Computed values

Compound, Symmetry, Method, Mean atomic volume [Å³/atom], observed
AuHf₂Si₂, P4/mbm, DFT (r2SCAN), 16.8, -
SnTl₃Na₃Cl₈, R-3m, r²SCAN+rVV10, 28.2, -
Mo₃HoB₇, Pnma, DFT (r2SCAN), 9.9, volume = 9.96 Å³/atom (diffraction)
Cu₅O₁₂As₂, P-1, DFT (r2SCAN), 11.6, volume = 11.95 Å³/atom (diffraction)